[DFT (PBEsol)] Al2O3 (space group No. 60): ΔEf = -3.1 eV per atom [measured: Al2O3 (rhombohedral, R-3c): formation enthalpy -1675.7 kJ/mol (298 K)]
[DFT (r2SCAN)] WTiIr2O8 (space group No. 71), neutral missing O atom (next to 2 Ir and 1 Ti), 24-atom simulation cell: avg. 1NN radial relaxation around the defect (+ outward, − inward) = -0.047 Å, maximum change in position of a host atom = 0.107 Å
[RPBE] BaSrZr2O6 (space group Fm-3m) (remark: doubtful): hole effective mass (harmonic mean over directions) = 1.335 mₑ
[DFT (PBE)] BaSiN2 (space group No. 64): volume per atom = 16 Å3/atom [measured: volume 15.09 Å³/atom (150 K, diffraction)]
[SevenNet-0 (machine-learned potential)] AlGaO3 (space group No. 161): volume per atom = 9 Å3/atom
[PBE+D3(BJ)] InBr3 (space group No. 12), sheet, layer count 1: mean distance to the closest neighbouring atom = 2.712 Å, geometric thickness (center to center of the outermost atoms) = 3.141 Å, cell parameter a = 6.778 Å
[DFT (PBE)] TiO2 (space group Pnma): cell parameter a = 5.979 Å, cell parameter along the b axis = 3.770 Å, c lattice constant = 9.045 Å, mass density = 2.602 g/cm^3, mean distance to the closest neighbouring atom = 1.840 Å, separation of the closest pair of atoms = 1.784 Å [measured: TiO2 (tetragonal 4/mmm): density 4250 kg/m³ (single crystal)]
[WC] Gd2O3, (0001) film, ~12 Å thick, outermost O replaced by S: net magnetization = 2.8 μB per atom
[DFT (PBE)] Sc, (111) film, about 8 Å thick, with Zr for the outermost Sc: theoretical electronic band gap = 0.0 eV
[DFT-LDA] In2GaAlSb4 (space group No. 156) (remark: doubtful: it includes the strain energy of another functional's geometry): ΔEf = -0.1 eV per atom
[DFT (PBE)] Ag (111) surface (space group No. 225), 12.0 Å thick film: mean distance to the closest neighbouring atom = 2.922 Å, slab thickness d between the centres of the outermost atoms = 9.529 Å, separation of the closest pair of atoms = 2.917 Å
[HSE06@PBE] GaBNP (space group No. 187): theoretical widest band gap in the vicinity of the Fermi level = 0.631 eV, theoretical E_LUMO − E_HOMO = 0.631 eV